r²SCAN+rVV10 gives PtCu2Au7AlO2 (space group R3m) a computed VBM–CBM gap of 0.00 eV. optB86b-vdW gives SiCl2 (space group Pnma) a mass per unit volume of 1.93 g/cm³ and a formation energy with respect to competing phases of 69 meV per atom. r2SCAN meta-GGA gives Mg2AlB6 (space group P6/mmm) a formation energy from the elements of -0.17 eV atom⁻¹. r2SCAN meta-GGA predicts that KI (space group P63/mmc) has a mass per unit volume of 2.48 g/cm³, a formation energy with respect to competing phases of 67 meV per atom and an atomisation energy per atom of 2.70 eV atom⁻¹. As measured, KI (Fm-3m) has a cohesive energy of 2.7 eV per atom. As measured, KI (cubic, Fm-3m) has a density of 3.12 g/cm³ (298 K). an independent-particle absorption spectrum (r²SCAN, shifted to HSE06's gap) predicts that ThGeO4 (space group I41/a) has an optical absorption edge taken at α = 1 μm⁻¹ of 6.14 eV, an electronic contribution to the relative permittivity at the independent-particle level of 3.78, a static birefringence Δn (IPA) of 0.000, an independent-particle refractive index in the long-wavelength limit of 1.94, a Δn at 589 nm (for hν < direct Eg) of 0.000 and a refractive index at 589 nm (for photon energies below the direct gap) of 1.97. Experiment gives ThGeO4 (I41/amd) a refractive index of 1.954 (at 589 nm, along c, polarizing microscope). r²SCAN+rVV10 predicts that ordered TlI0.25Cl0.75 (space group Im-3m) has a total magnetic moment per atom of 0.00 Bohr magnetons per atom. r²SCAN+rVV10 predicts that TaSe2S (space group P2_1/m) has a formation energy from the elements of -0.80 eV atom⁻¹. r2SCAN meta-GGA gives SrNi2As2 (space group I4/mmm) a mass per unit volume of 6.46 g/cm³, a formation energy with respect to competing phases of -10 meV per atom, an atomisation energy per atom of 4.10 eV atom⁻¹ and a DOS(EF) of 0.63 per eV per atom. r2SCAN meta-GGA gives SrAuSi3 (space group I4mm) a computed VBM–CBM gap of 0.00 eV. Measurements on it find a band gap of 0 eV (BaNiSn3 type, a metal, no gap). r2SCAN meta-GGA predicts that MgMn2As2 (space group P-3m1) has a total magnetic moment per atom of 0.00 Bohr magnetons per atom. GGA-PBEsol gives Li2Mg2In (space group R3m) a total magnetic moment per atom of 0.00 Bohr magnetons per atom. HSE06 hybrid DFT gives AlSnTe (space group R-3m) a computed direct gap Eg^dir of 0.39 eV. PBEsol, from the optical spectrum gives ZrMoTc2 (space group Fm-3m) (wavelength: 633, thickness: 10) an intraband plasma energy ħω_p of 4.20 eV. r2SCAN meta-GGA predicts that TaMoTe (space group P4/nmm) has a transport spin polarisation Pt (negative for minority spin) of 0.0 %, a ħω_p (minimum over directions) of 0.82 eV, a maximum plasma frequency over all directions of 4.56 eV, a resistivity–MFP product of 18.8 10⁻¹⁶ Ω m², a (ρλ)_min (best transport axis) of 12.9 10⁻¹⁶ Ω m² and a worst-axis ρλ product of 250.9 10⁻¹⁶ Ω m². r2SCAN meta-GGA gives CaPt2P2 (space group I4/mmm) a mean atomic volume of 16.9 Å3/atom. r2SCAN meta-GGA gives Na2PbMgO4 (space group P2/m) a mean atomic volume of 12.1 Å3/atom. isotropic Eliashberg theory in PBEsol gives B2 ThTe an isotropic Migdal–Eliashberg critical temperature of 0.0 K. r²SCAN+rVV10 predicts that Ca(OH)I (space group P3m1) has a mass per unit volume of 4.00 g/cm³ and an atomisation energy per atom of 4.19 eV atom⁻¹. r²SCAN+rVV10 with independent particles and HSE06's gap, at 589 nm gives Rb2Hg3S4 (space group Ibam) a Δn at 589 nm (for hν < direct Eg) of 0.158 and a refractive index at 589 nm (for photon energies below the direct gap) of 2.42. r2SCAN meta-GGA predicts that NaScRhH6 (space group F-43m) has a mass per unit volume of 3.77 g/cm³, a formation energy with respect to competing phases of 41 meV per atom, an atomisation energy per atom of 3.16 eV atom⁻¹ and a DOS(EF) of 0.19 per eV per atom. r²SCAN+rVV10 gives Na4CaBi2 (space group R-3m) a static relative permittivity of 18.0. the Bethe-Salpeter equation (on r²SCAN's bands) predicts that SbO2F (space group Cc) has an Eb^BSE (lowest singlet exciton) of 0.476 eV, an E(first bright exciton) − E(S1) of 143 meV, a total oscillator strength per unit volume of the lowest-energy bright exciton of 0.41 per nm³ and a ΔEST of 145.5 meV. HSE06 hybrid DFT predicts that BaMoO4 (space group P-6) has a computed VBM–CBM gap of 3.69 eV. As measured, BaMoO4 (I41/a) has an optical gap of 4.43 eV (at an unstated temperature, by optical absorption, on a single crystal). HSE06 hybrid DFT gives BaSrBiTaO6 (space group P2_1) a computed VBM–CBM gap of 4.03 eV. r²SCAN+D4 predicts that beta-SbO2 has a total magnetic moment per atom of 0.00 Bohr magnetons per atom. r²SCAN+rVV10 gives TbThPbBi (space group F-43m) a mean atomic volume of 29.4 Å3/atom. r²SCAN+rVV10 gives Cs2AgCl3 (space group Immm) a mass per unit volume of 3.83 g/cm³ and an atomisation energy per atom of 3.18 eV atom⁻¹. r2SCAN meta-GGA gives rock-salt ScBi a mass per unit volume of 7.77 g/cm³, an atomisation energy per atom of 4.00 eV atom⁻¹ and a DOS(EF) of 0.15 per eV per atom. GGA-PBE predicts that LuBC (space group Cmcm) has a formation energy from the elements of -0.47 eV atom⁻¹. HSE06 hybrid DFT gives Li2TiO3 (space group Pmmn) a static relative permittivity of 38.6. When Li2TiO3 (β, monoclinic, C2/c) is measured, the static permittivity is 22.2 (ceramic, microwave frequency, sintered at 1250 C, not fully dense (3.183 g/cm3)). Boltzmann equation in r²SCAN predicts that Mg3TiN3F (space group R3m) (temperature: 300) has an orientationally averaged κ_lat at 300 K from r2SCAN of 9.77 W m-1 K-1. r2SCAN meta-GGA gives GeIBr (space group Pmmn) a conduction-band density of states effective mass of 2.59 m0, an electron effective mass in the lightest direction of 0.07 m0, an electron effective mass in the heaviest direction of 10.86 m0, a splitting between the lowest and next conduction bands at the conduction band minimum of 0.00 eV, a DOS effective mass md* for holes of 1.36 m0 and a mh* along the lightest direction of 0.20 m0.